Calculated properties

- rutile WO2 (P42/mnm): DFT-LDA density of states within about 0.4 eV of the Fermi level 0.260 states/eV per atom
- HfTiFe10 (C2/m): DFT (PBEsol) (remark: doubtful: it relaxed to a cell whose proportions differ from the given one's by over 8%) density of states within about 0.4 eV of the Fermi level 0.747 states/eV per atom, spin polarisation near the Fermi level 2.61 %, shear modulus (Hill average) 83.77 GPa, Young's modulus (Hill average) 220.9 GPa, highest zone-centre vibration of the computed cell 314.2 cm⁻¹, largest spin moment on one atom 2.212 μB
- Ba2SrCa3Mg6 (C2/m): r2SCAN meta-GGA density of states within about 0.4 eV of the Fermi level 0.843 states/eV per atom, shear modulus (Hill average) 12.23 GPa, Young's modulus (Hill average) 30.59 GPa, highest zone-centre vibration of the computed cell 187.4 cm⁻¹, energy of mixing from BaCaMg2 and SrCaMg2 in the P4/mmm structure 0.888 meV/atom, Poisson's ratio (Hill average) 0.250
- WRh2Cu (Fmmm): rVV10 density of states within about 0.4 eV of the Fermi level 0.496 states/eV per atom
- anti-CdI2-type tantalum hemicarbide: DFT (PBEsol) density of states within about 0.4 eV of the Fermi level 0.276 states/eV per atom, highest zone-centre vibration of the computed cell 692.2 cm⁻¹
- AlCoRhNi (Pmmm): AM05+SOC density of states within about 0.4 eV of the Fermi level 1.311 states/eV per atom, largest spin moment on one atom 1.376 μB, largest orbital moment on one atom, in size 0.089 μB
- Nb8AsP7 (Cmm2), at 3 GPa: rev-vdW-DF2 density of states within about 0.4 eV of the Fermi level 0.265 states/eV per atom
- Ca4Au4Bi3As (Imm2): r2SCAN+SOC density of states within about 0.4 eV of the Fermi level 0.170 states/eV per atom
- NbTi5C6 (P-3m1): HSE06 hybrid DFT density of states within about 0.4 eV of the Fermi level 0.161 states/eV per atom
- Ga3Al3P2Sb4 (P3m1), using the Ga3Al3P2As4 cell parameters: optPBE-vdW density of states within about 0.4 eV of the Fermi level 0.064 states/eV per atom
- tetragonal manganese mononitride, under uniaxial strain of +3% in the [110] direction, other dimensions fixed: EV93 density of states within about 0.4 eV of the Fermi level 0.354 states/eV per atom, largest spin moment on one atom 3.443 μB [experimental value: unstrained MnN (theta-MnN, tetragonally distorted NaCl type, I4/mmm): ordered moment = 3.3 μB (for Mn, 300 K, neutron powder diffraction)]
- Ba3CaFe2Se9 (P3m1): rMS-RPBEl (remark: not the ground state) density of states within about 0.4 eV of the Fermi level 0.494 states/eV per atom, largest spin moment on one atom 3.083 μB
- Y2Co2RhGe (C2/m): HSE06 hybrid DFT density of states within about 0.4 eV of the Fermi level 0.477 states/eV per atom, shear modulus (Hill average) 46.89 GPa, Young's modulus (Hill average) 126.0 GPa, highest zone-centre vibration of the computed cell 296.8 cm⁻¹, energy of mixing from Y2Rh3Ge and Y2Co3Ge in the R-3m structure -1.578 meV/atom, Poisson's ratio (Hill average) 0.344
- Ag4InGaO8 (I-4): DFT (PBEsol) density of states within about 0.4 eV of the Fermi level 0.468 states/eV per atom, highest zone-centre vibration of the computed cell 548.7 cm⁻¹
- Ni3Pd (Fmmm): r2SCAN meta-GGA density of states within about 0.4 eV of the Fermi level 1.183 states/eV per atom, spin polarisation near the Fermi level -76.26 %, largest spin moment on one atom 0.856 μB
- CrRu2Sn (R-3m): DFT-LDA density of states within about 0.4 eV of the Fermi level 0.677 states/eV per atom, largest spin moment on one atom 2.158 μB
- Ni5Si (Cmmm): AM05 density of states within about 0.4 eV of the Fermi level 1.161 states/eV per atom, spin polarisation near the Fermi level -15.73 %, largest spin moment on one atom 0.182 μB
- Fe6AlGaSi4 (I4/mmm), uniaxially strained by +1.5% along [001]: rSCAN density of states within about 0.4 eV of the Fermi level 0.572 states/eV per atom
- cubic perovskite PbMoO3: r2SCAN meta-GGA density of states within about 0.4 eV of the Fermi level 0.448 states/eV per atom, highest zone-centre vibration of the computed cell 645.1 cm⁻¹
- Sn2Se2S (Pm): r2SCAN+rVV10 density of states within about 0.4 eV of the Fermi level 0.359 states/eV per atom, highest zone-centre vibration of the computed cell 259.0 cm⁻¹, energy of mixing from Sn2Se3 and Sn2S3 in the R-3m structure 4.686 meV/atom
- BaSr2ZrAl2O9 (P-3m1), -0.5% biaxial strain in the (0001) plane: HSE06 hybrid DFT density of states within about 0.4 eV of the Fermi level 0.455 states/eV per atom, energy relative to the unstrained cell 0.568 meV/atom, mean in-plane stress, positive in tension -1.594 GPa
- Ti8Mo2NiPt (I4/mmm): HSE06 hybrid DFT density of states within about 0.4 eV of the Fermi level 1.000 states/eV per atom
- Y6Ru4AgAu (I4/mmm): vdW-DF3-opt1 density of states within about 0.4 eV of the Fermi level 0.514 states/eV per atom
- MnGa2 (P6/mmm): optPBE-vdW density of states within about 0.4 eV of the Fermi level 0.741 states/eV per atom, largest spin moment on one atom 3.364 μB
- CsVTe2 (C2/c): optPBE-vdW density of states within about 0.4 eV of the Fermi level 0.624 states/eV per atom, spin polarisation near the Fermi level 80.99 %, largest spin moment on one atom 1.982 μB
- Ta3Ag2 (Fmmm): HSE06 hybrid DFT density of states within about 0.4 eV of the Fermi level 0.482 states/eV per atom, highest zone-centre vibration of the computed cell 188.4 cm⁻¹
- La2IrAg (P21/m): HISS density of states within about 0.4 eV of the Fermi level 0.570 states/eV per atom
- Rh2PdAuNi4Ge4 (I4mm): r2SCAN+SOC density of states within about 0.4 eV of the Fermi level 0.303 states/eV per atom
- Ti5NbC2N4 (Amm2): DFT (PBEsol) density of states within about 0.4 eV of the Fermi level 0.422 states/eV per atom, shear modulus (Hill average) 90.26 GPa, Young's modulus (Hill average) 239.6 GPa, Poisson's ratio (Hill average) 0.328, longitudinal speed of sound in a polycrystal 8.045 km/s, transverse speed of sound in a polycrystal 4.074 km/s
- Ti2PdAl8 (P4/mmm): WC density of states within about 0.4 eV of the Fermi level 0.499 states/eV per atom
- In2Ga2N3Sb (Pm): r2SCAN+SOC density of states within about 0.4 eV of the Fermi level 0.115 states/eV per atom
- Ta3NbV4Al4 (Pmm2): DFT (PBEsol) density of states within about 0.4 eV of the Fermi level 0.846 states/eV per atom, shear modulus (Hill average) 97.74 GPa, Young's modulus (Hill average) 248.4 GPa, highest zone-centre vibration of the computed cell 525.0 cm⁻¹, energy of mixing from TaVAl and NbVAl in the Imma structure 1.047 meV/atom, Poisson's ratio (Hill average) 0.271